According to DFT (r2SCAN), ordered Al0.125In0.125Ga0.75Sb0.75As0.25 (No. 44) (-0.8% uniaxial deformation along [010]) has a cell volume per atom of 28 Å³ per atom. At the DFT-PBE level, ordered Sn0.5Si0.25Ge0.25O2 (No. 71) ((001) biaxial strain, ε = +3%) shows a hole effective mass mh* harmonically averaged over directions of 1.442 m_0, an E(ε) − E(0) of 32.45 meV per atom and a mean in-plane normal stress in the tension-positive convention of 15.48 GPa. At the DFT-PBEsol level, a 2D slab of ordered InSe0.5S0.5 (biaxial strain ε∥ = -1.5%) shows an E(ε) − E(0) of 3.756 meV per atom and a mean in-plane 2D stress (positive = tensile) of -1.206 N/m. At the DFT-PBE level, titanium orthosilicate (No. 30) shows a frequency of the lowest Γ-point optical mode (negative values denote imaginary frequencies) of 163.2 cm-1 and a relative permittivity εr (electronic contribution, averaged over directions) of 5.681. In the lab, PbSnO3 (Fd-3m) shows a band gap of 2.8 eV (powder, UV-vis diffuse reflectance). According to HSE06@PBE, PbSnO3 (R32) has a computed band gap of 2.5 eV. In experiments on Sb2Te3 (rhombohedral, R-3m) at ambient pressure, the highest zone-centre phonon is 165 cm⁻¹ (Raman spectroscopy). According to PET-MAD-S 1.6+D3(BJ) (machine-learned potential), antimony(III) telluride (No. 166) (at 8 GPa) (remark: without LO-TO splitting) has a highest-frequency Γ mode without LO–TO splitting of 189 cm-1. At the DFT-PBE level, Fe2CoZn (P4/mmm) shows a magnetization M of 1.7 Bohr magnetons per atom. According to PBE0@PBE, Al5GaP3As3 (No. 156) (+2% (0001) biaxial strain, out-of-plane dimension fixed) has a computed band gap of 2.7 eV. According to PET-OMAD-S (machine-learned potential), HfSrSb2S2 (No. 99) has a frequency of the lowest Γ-point optical mode (negative values denote imaginary frequencies) of -91.58 cm-1. At the optB88-vdW level, MoTaS4 (No. 187) shows a density of states within about 0.2 eV of the Fermi energy of 0.396 states/eV per atom. As measured, SiO2 (α-quartz, P3121) has a band gap of 8.9 eV. According to PBE+U, SiO2 (P6222) has a computed band gap of 5.5 eV. At the HSE06@PBE level, AgBiSCl2 (Cmcm) shows a computed band gap of 2.2 eV. At the DFT (r2SCAN) level, cubic perovskite YAlO3 (Pm-3m) shows a hole effective mass mh* harmonically averaged over directions of 0.756 m_0, a Voigt–Reuss–Hill shear modulus of 154.4 GPa, an E_VRH of 376.0 GPa, a total energy with respect to the R-3c structure of 95.70 meV per atom and a Poisson's ratio (Hill) of 0.217. According to optB88-vdW, HgPtSeTe (No. 123) has a density of states within about 0.2 eV of the Fermi energy of 0.542 states/eV per atom and an average Fermi velocity of 8.323 10⁵ m/s. According to HSE06@PBE, a 2D slab of BiSbSeTe2 (remark: doubtful) has a CBM depth below vacuum of 4.3 eV. Experiment gives unstrained SnPSe3 (P21/c) a band gap of 1.73 eV (single crystal). According to DFT (LDA), SnPSe3 (No. 14) (-2% uniaxial deformation along [100]) has a computed minimum direct energy gap of 1.181 eV. According to DFT-PBEsol, Ni4EuBaP4 (No. 12) ((100) biaxial strain, ε = +1.2%) has a largest on-site spin moment of 6.488 μB, an E(ε) − E(0) of 1.371 meV per atom and a mean in-plane normal stress in the tension-positive convention of 1.299 GPa. At the HSE06@PBE level, K4PbO4 (P-1) (at 1.5 GPa) shows a computed minimum direct energy gap of 3.326 eV. According to DFT (LDA), SnSi5 (No. 12) (+3% (100) biaxial strain, out-of-plane dimension fixed) (remark: doubtful: the gap is so narrow that the bands may be inverted) has a hole effective mass mh* harmonically averaged over directions of 0.162 m_0. At the DFT-PBE level, NaSb (No. 123) shows a density of states within about 0.2 eV of the Fermi energy of 0.301 states/eV per atom and an average Fermi velocity of 11.78 10⁵ m/s. According to DFT (LDA), AlTa (No. 123) has a density of states within about 0.2 eV of the Fermi energy of 0.377 states/eV per atom, an average Fermi velocity of 6.089 10⁵ m/s and a ΔE relative to the CuPt-type structure of -166.4 meV per atom. At the DFT-PBEsol level, ordered Hg0.5Zn0.5Se0.5Te0.5 (No. 160) ((10-10) biaxial strain, ε = -3%) shows a frequency of the lowest Γ-point optical mode (negative values denote imaginary frequencies) of 19.74 cm-1. According to MACE-MPA-0 (machine-learned potential), zinc metasilicate (No. 72) has a total energy with respect to the C2/m structure of -198.3 meV per atom. According to DFT-PBEsol, niobium(V) oxide (No. 139) has a total energy with respect to the Pmmn structure of 134.2 meV per atom. In experiments on IrS2 (Pnma), the density is 8.43 g/cm³ (300 K). According to PBE+D3(BJ), iridium(IV) sulfide (No. 194) has a volumetric mass density of 8.121 g/cm3, a mean nearest-neighbour distance of 2.397 Å, a cell length a of 3.352 Å, a c of 10.77 Å and a closest interatomic contact involving iridium of 2.397 Å. According to DFT-PBE, PtFeNi2 (R3m) has a ΔHf of 0.0 eV/atom. At the PBE+U level, GaMnLi2F7 (No. 74) shows a cell length a of 7.541 Å, a unit cell dimension b of 10.56 Å and a c of 7.054 Å. According to HSEsol, Ba2TiSnO6 (P4/mmm) has a computed band gap of 3.9 eV. According to PET-OMAD-S (machine-learned potential), HfSn2GeSi2N8 (No. 6) ((001) biaxial strain, ε = +1.6%) has an E(ε) − E(0) of 4.997 meV per atom and a mean in-plane normal stress in the tension-positive convention of 3.616 GPa. According to DFT (r2SCAN), NiCoPAs (No. 25) (at 8 GPa) has a density of states within about 0.2 eV of the Fermi energy of 0.538 states/eV per atom. At the DFT-PBEsol level, ordered ScIn0.5Ga0.5S3 (No. 8) (remark: doubtful) shows an effective mass of electrons of 0.86 m_0. According to rev-vdW-DF2, SbB5N6 (No. 8) has a cell volume per atom of 11 Å³ per atom.